DFT results

When Sb₂Se₂Te (No. 160) is calculated with PBE+D3(BJ), the a is 4.107 Å and the c-axis lattice parameter is 28.60 Å. As measured, it has a = 4.112, c = 29.495 Å (diffraction).
When an alpha-tin(110) slab (6.9 Å thick hydrogen-passivated film) is calculated with PBEsol, the surface energy γ relative to the bulk crystal and gas-phase H₂ is 0.473 J m⁻².
We ran PBEsol on a GeSc₂Te₄(100) slab (No. 119) (d_slab = 5.8 Å) and found that its average nearest-neighbor distance is 2.757 Å, its slab thickness between the outermost nuclei is 3.666 Å and its separation of the closest pair of atoms is 2.722 Å.
When the (11-20) surface of HgZnSSe (P3m1) (6.1 Å film) is calculated with r2SCAN, the calculated bandgap energy is 1.99 eV.
We ran PBEsol on sodium thioarsenate (No. 217) and found that its calculated minimum direct band gap is 1.359 eV.
We ran PET-OMAD-S (machine-learned potential) on Ti₄W₂NbMoSi₈ (No. 38) and found that its mean atomic volume is 14.6 Å^3/atom.
We ran optB88-vdW on a neutral Al vacancy in Cu2GaAlSe4 (I-4) (40-atom cell, from the pure elements) (remark: doubtful: it includes the strain energy of another functional's geometry) and found that its formation energy E_f is 2.34 eV.
We ran PBEsol on a substitutional Lu impurity at the La site in La₂Mg₁₇ (No. 166) (site fraction 1/4) and found that its density of electronic states g(E) within roughly 0.4 eV on either side of the Fermi level is 0.464 states/eV per atom.
When neutral antisite Ru on the Al sublattice in L21 NbRu₂Al (32-atom cell, μi = μi(pure element)) is calculated with PBE, the formation energy E_f is 3.31 eV.
We ran PBE on a GeSiC(112̄0) slab (No. 156) (d_slab = 5.0 Å) and found that its density of electronic states g(E) within roughly 0.2 eV on either side of the Fermi level is 0.456 states/eV per atom.
When a Fe₂CoPd(110) slab (No. 123) (d_slab = 7.8 Å) is calculated with PBE, the density of electronic states g(E) within roughly 0.2 eV on either side of the Fermi level is 0.871 states/eV per atom and the spin polarization near the Fermi level is -58.05 %.
When a 2D sheet of ZrSnTe₄ (No. 10) (2 layers thick) is calculated with optB88-vdW, the electron work function is 5.26 eV.